crystal, symmetry, case, functional, remark, result, expt.
lithium niobate, Amm2, -, DFT-PBEsol, -, density ρ 4.003 g cm⁻³; mean nearest-neighbour distance 1.875 Å; a 3.858 Å; b-axis length 5.482 Å; length of lattice vector c 5.800 Å; mean Li-site bond distance (CN = 11) 2.725 Å, LiNbO3 (R3c): density 4.64 g/cm³ (298 K)
MnCdS2, C2/m, +2% equibiaxial strain in (001), PET-OMat-S (machine-learned potential), -, energy relative to the unstrained structure 6.275 meV/atom; mean in-plane stress (negative in compression) 2.608 GPa, -
ordered W0.5Mo0.5O3, Cmm2, under uniaxial strain of -1.5% in the [001] direction, DFT-r2SCAN, doubtful, CBM effective mass 0.46 m_e, -
HgPb5S6, P-6m2, -, DFT-r2SCAN, -, atomic volume 31.3 Å^3/atom, -
ordered Ge0.5Sn2.5N4, F-43m, -, DFT-PBEsol, -, atomic volume 12.7 Å^3/atom, -
WTaS2Se2, P-6m2, -, revTPSS, -, calculated band gap 0.00 eV, -
TiZrHf2O8, P-42m, -1.5% equibiaxial strain in (001), DFT-PBEsol, -, atomic volume 10.5 Å^3/atom, -
fluorite-type titanium hydride, -, -, rev-vdW-DF2, -, atomic volume 7.2 Å^3/atom, volume 7.42 Å³/atom (diffraction)
AlCuSSe, Cc, -, DFT-PBEsol, -, mean Al-site bond distance (CN = 4) 2.341 Å, -
AgPtMnGe, F-43m, -, PET-OMat-S (machine-learned potential), -, softest optical mode frequency at q = 0 (negative if unstable) 83.31 cm-1, -
ilmenite-type ZnSiO3, R-3, -1.5% uniaxial strain along [1-100], DFT-PBE, -, length of lattice vector c 14.05 Å; density ρ 5.064 g cm⁻³; mean nearest-neighbour distance 1.823 Å; shortest Zn–neighbor distance in the first coordination shell 1.974 Å; maximum distance from Zn to its first-shell neighbors 2.004 Å; mean transverse normal strain 0.520 %, "unstrained ZnSiO3 (ilmenite, R-3): a = 4.746, c = 13.757 Å, density 5.253 g/cm³ (X-ray density, powder X-ray diffraction)"
sodium oxide, Fm-3m, -, DFT-PBE, -, ν (Hill average) 0.227; longitudinal wave velocity of the polycrystalline aggregate 6.006 km s⁻¹; polycrystalline transverse sound velocity 3.568 km s⁻¹; Debye characteristic temperature from elastic data 480.1 K, -
tungsten sulfoselenide, P-6m2, -1.2% equibiaxial strain in (0001), PBE+D3(BJ), -, CBM effective mass 0.52 m_e, -
ZnCd2Se3, P3m1, -0.75% equibiaxial strain in (11-20), HSE06@PBE, -, calculated E_g^dir 1.526 eV, "unstrained ZnCd2Se3 (alloy, P63mc): band gap 1.99 eV (295 K, photoluminescence)"
InScO3, R3c, -4.5% equibiaxial strain in (0001), DFT (LDA), -, softest optical mode frequency at q = 0 (negative if unstable) 146.4 cm-1, -
Hf2AgCd, P4mm, +3% biaxial strain in the (001) plane, DFT-PBE, doubtful, D(E) averaged from about 0.2 eV below to about 0.2 eV above E_F 0.297 states/eV per atom, -
TiZr6N7, R-3m, +0.5% equibiaxial strain in (0001), PET-OMat-S (machine-learned potential), -, atomic volume 11.8 Å^3/atom, -
ordered CdS0.5Se0.5, P-4m2, -, DFT-PBEsol, -, K_0 58 GPa, -
InGaN2, P3m1, +2.4% uniaxial strain along [0001], HSE06@PBE, -, calculated band gap 1.16 eV, "In0.5Ga0.5N (alloy, wurtzite, P63mc): band gap 1.75 eV (film, 295 K, optical absorption)"
TaRuCoAl, P4mm, -, DFT-r2SCAN, -, D(E) averaged from about 0.2 eV below to about 0.2 eV above E_F 0.498 states/eV per atom; average electron speed at the Fermi level 3.438 10⁵ m/s, -
GaYN2, Cm, -, DFT (LDA), -, E_f -1.37 eV atom⁻¹, -
WVZr, Imma, -, DFT-PBEsol, -, D(E) averaged from about 0.2 eV below to about 0.2 eV above E_F 1.191 states/eV per atom, -
Li2Br3, R-3c, -, DFT-PBEsol, -, atomic volume 22.5 Å^3/atom, -
zinc-blende aluminum phosphide, -, +1.6% equibiaxial strain in (001), PET-OMat-S (machine-learned potential), -, softest optical mode frequency at q = 0 (negative if unstable) 417.1 cm-1, -